First-principles data

Q: What does DFT-PBE give for CsCdF2I (Pmmm)?
A: The aggregate shear-wave velocity VS is 1.496 km/s and the Debye temperature from elastic constants is 165.2 K.

Q: What does PET-OMat-S (machine-learned potential) give for ordered Nb₀.₅Ta₀.₅S₀.₅Te₁.₅ (P3m1) (remark: doubtful: it includes the strain energy of another functional's geometry)?
A: The formation energy is -0.55 eV/atom.

Task: estimate the DFT-PBE result for zirconium silicate (Imm2) (+2.4% [100]/[001] shear strain).
Answer: theoretical band gap 4.87 eV
Experimentally, unstrained ZrSiO4 (amorphous) has a band gap of 6.0 eV.

Q: What does PBE0@PBE give for a free-standing 2D crystal of zirconium disulfide (uniaxial Δa/a0 = +1.5% at fixed transverse dimensions, with a the shortest lattice vector)?
A: The theoretical band gap is 2.92 eV.

Task: estimate the DFT-r2SCAN result for Ca₂ZrSnO₆ (I4/m).
Answer: atomic volume 12.9 Å3/atom

Task: estimate the PET-OMat-S+D3(BJ) (machine-learned potential) result for Bi2Al4O9 (Pbam) (-1.5% biaxial strain in the (001) plane).
Answer: strain energy per atom 4.466 meV per atom and mean in-plane normal stress in the tension-positive convention -4.040 GPa

Q: What does GFN1-xTB (tight binding) give for Si5C3Ge2 (R3m) (+3% biaxial strain in the (0001) plane, other dimensions held) (remark: doubtful: it relaxed to a cell whose proportions differ from the given one's by over 8%)?
A: The DOS near EF (about ±0.2 eV) is 0.057 states/eV per atom, the strain energy per atom is 20.78 meV per atom and the mean in-plane normal stress in the tension-positive convention is 7.007 GPa.

Q: What does DFT (LDA) give for InGaO₃ (R32)?
A: The average electron effective mass is 0.18 m₀.

Task: estimate the DFT-PBEsol result for Mg₆S₅Se (P3m1).
Answer: minimum optical phonon frequency ω_min at the Γ point (imaginary modes negative) 37.34 cm^-1, average ε∞ 4.231, long-wavelength index of refraction (isotropic average) 2.057 and birefringence Δn (ne − no) 0.007

Q: What does DFT-PBE give for hafnium carbide (P6₃mc) (remark: doubtful)?
A: The average ε∞ is 14.27.

Task: estimate the DFT-PBEsol result for MnFeCoSn (F-43m).
Answer: theoretical band gap 0.00 eV

Task: estimate the MEAM (force field) result for palladium (Fm-3m) (-0.5% [111] uniaxial strain).
Answer: strain energy per atom 0.220 meV per atom and uniaxial stress (+ tensile, − compressive) -0.959 GPa

Q: What does PET-OMAD-S (machine-learned potential) give for LaAlP₂ (P3m1)?
A: The atomic volume is 26.9 Å3/atom.

Q: What does PBEsol+D3 give for ordered In₀.₇₅Ga₀.₂₅P₀.₂₅Sb₀.₇₅ (Pmm2) ((001) in-plane biaxial strain of +1.5%)?
A: The strain energy per atom is 2.929 meV per atom and the mean in-plane normal stress in the tension-positive convention is 0.959 GPa.

Q: What does SevenNet-0 (machine-learned potential) give for zinc blende aluminum antimonide?
A: The atomic volume is 30.2 Å3/atom.
Experiment gives AlSb (F-43m) a volume of 28.86 Å³/atom (diffraction).

Task: estimate the DFT-PBEsol result for Ca₂SnSb (Amm2) ((010) in-plane biaxial strain of +1.6%).
Answer: DOS near EF (about ±0.2 eV) 0.602 states/eV per atom, Fermi velocity averaged over the Fermi surface 4.811 10⁵ m/s and mean in-plane normal stress in the tension-positive convention 1.202 GPa

Q: What does PW91 give for FeCo₂ (P-3m1)?
A: The net magnetic moment μ is 1.85 Bohr magnetons per atom.

Task: estimate the r²SCAN+rVV10 result for tin monoxide (Pmn2₁) ((010) in-plane biaxial strain of -3%) (remark: without LO-TO splitting).
Answer: maximum zone-center phonon frequency (no LO-TO splitting) 522 cm^-1

Q: What does RPBE give for ordered AlP₀.₄As₀.₆ (R3m)?
A: The average electron effective mass is 0.34 m₀.

Q: What does MACE-MPA-0 (machine-learned potential) give for MnFePtNi₉ (P4mm)?
A: The G_VRH is 96.47 GPa, the Hill-averaged Young's modulus is 249.7 GPa, the elastic stiffness coefficient c11 is 284.4 GPa, the elastic stiffness coefficient c12 is 161.2 GPa, the elastic stiffness coefficient c13 is 159.4 GPa and the elastic stiffness coefficient c33 is 290.0 GPa.

Task: estimate the GFN1-xTB (tight binding) result for diamond cubic silicon (Fd-3m).
Answer: Poisson's ratio (Voigt–Reuss–Hill average) 0.264, HV (empirical estimate) 7.114 GPa, polycrystalline P-wave velocity 8.320 km/s, aggregate shear-wave velocity VS 4.713 km/s and Debye temperature from elastic constants 556.9 K
As measured, it has a Poisson's ratio of 0.22 (polycrystal, polysilicon), a microindentation hardness of 1150 kgf/mm², or 11.28 GPa, a longitudinal speed of sound of 8433 m/s (diamond structure), a transverse speed of sound of 5.32 km/s (298 K, quasi-isotropic) and a Debye temperature of 650 K (diamond, 0 K).

Task: estimate the DFT-PBE result for a free-standing 2D crystal of PtPdSe₂S₂ (uniaxial ε = +1% along the shortest lattice translation).
Answer: lattice parameter a 5.671 Å, b 5.738 Å, average nearest-neighbor distance 2.306 Å, out-of-plane distance between the outermost atoms 1.372 Å, distance from platinum to the closest atom in its first coordination shell 2.322 Å and distance from platinum to the furthest atom in its first coordination sphere 2.458 Å

Q: What does DFT-PBE give for LaVMo₂ (P2/m) (remark: doubtful: it includes the strain energy of another functional's geometry)?
A: The formation energy is 0.51 eV/atom.

Q: What does DFT-PBE give for Hf3ZrO8 (Pmm2) (-1.6% biaxial strain in the (100) plane)?
A: The average electron effective mass is 0.82 m₀.